Computed values

Formula, Symmetry, Case, Functional, Remark, Result, observed
CdSe3Te3Zn5, #157, -, DFT-PBEsol, -, compression modulus 54 GPa, -
2H-S2W, #194, "2D sheet, number of layers: 1", rev-vdW-DF2, -, cleavage energy E_cl 0.37 J/m², -
Bi4Sb2Te9, #12, "2D sheet, number of layers: 1", PET-MAD-S 1.6+D3(BJ) (machine-learned potential), -, cleavage energy E_cl 0.33 J/m², -
Cr, -, "(111) film, about 7 Å thick", DFT-r2SCAN, -, electronic density of states near the Fermi level (within about 0.2 eV) 0.840 states/eV per atom, -
M'-YTaO4, P2/c, "(010) surface, 10.8 Å film", HSE06@PBE, -, theoretical bandgap energy 6.07 eV, "bulk YTaO4 (P2/c): band gap = 5.1 eV (powder, absorption edge and luminescence excitation)"
Bi2Ca(001) surface, #63, 9.1 Å slab, DFT-r2SCAN, -, work function Φ 3.69 eV, -
γ-P3N5, Imm2, -, DFT-r2SCAN, -, unit-cell parameter a 2.611 Å; unit cell dimension b 12.90 Å; lattice parameter c 4.420 Å, "a = 2.613 Å (powder XRD, on the paper's own axes)"
CGeSi2(11-20) surface, #156, 6.8 Å slab, DFT (LDA), -, EA 4.67 eV, -
ordered Cd0.5Zn0.5S0.5Se0.5(11-20) surface, #156, 8.1 Å slab, DFT-PBE, doubtful: it includes the strain energy of another functional's geometry, γ_surf 0.27 J/m², -
ordered NbS1.5Te0.5, #156, "neutral tellurium-on-sulfur antisite defect (site 3 of 3), 24-atom supercell, referenced to the pure elements", optB88-vdW, doubtful: it includes the strain energy of another functional's geometry, energy of formation 1.79 eV, -
Cs2F2GaH4Li, #12, -, DFT-PBEsol, doubtful, directional harmonic mean hole mass ⟨1/m_h*⟩⁻¹ 0.909 m₀, -
ordered Hf0.5Ti0.5NBr0.25Cl0.75, #6, -, optB88-vdW, doubtful, electron effective mass m* 0.56 m₀, -
Al2GaP3(11-20) surface, #156, 9.7 Å slab, DFT-PBE, doubtful: it includes the strain energy of another functional's geometry, γ_surf 0.85 J/m², -
LiO2Sc, #92, -, DFT-r2SCAN, -, theoretical direct band gap 4.840 eV, -
rock-salt PbSe(110) surface, #225, 11.0 Å slab, DFT-PBE, -, γ_surf 0.42 J/m², -
GeO4Zr, #88, "neutral germanium-on-zirconium antisite defect, 24-atom supercell, referenced to the pure elements", DFT-PBEsol, -, energy of formation 7.75 eV, -
hexagonal GeO2(0001) surface, -, 5.7 Å slab, PBE+D3(BJ), -, valence band maximum below the vacuum level 8.24 eV, -
Tl3AsSe2S, Cm, "(010) surface, 4.8 Å film", HSE06@PBE, -, theoretical direct band gap 2.654 eV, -
ordered Al0.2In0.4Ga0.4Sb, #1, -, DFT-PBEsol, -, mixing energy relative to In3Ga2Sb5 and Al3Ga2Sb5 in the C2 structure 0.922 meV per atom, -
3C-CGe, -, -, DFT-PBEsol, -, arithmetic mean of the Voigt and Reuss shear moduli 151.5 GPa; E_VRH 357.1 GPa; mixing energy relative to Ge and C in the Fd-3m structure 364.9 meV per atom; Poisson's ratio ν_H in the Hill approximation 0.178; longitudinal sound speed in the polycrystalline material 8.094 km/s; transverse sound velocity v_t of the polycrystalline aggregate 5.063 km/s, -
rhombohedral BiI3, -, -, PBE+D3(BJ), -, directional harmonic mean hole mass ⟨1/m_h*⟩⁻¹ 1.104 m₀, -
Cu2Pt(11-20) surface, #164, 4.0 Å slab, MACE-MPA-0 (machine-learned potential), -, γ_surf 1.70 J/m², -
marcasite-type FeSe2, Pnnm, "(010) surface, 8.7 Å film", DFT-PBE, doubtful, γ_surf 0.94 J/m², -
wurtzite OZn, -, -, DFT-PBEsol, -, mean atomic volume 11.8 Å³/atom, volume = 11.80 Å³/atom (diffraction)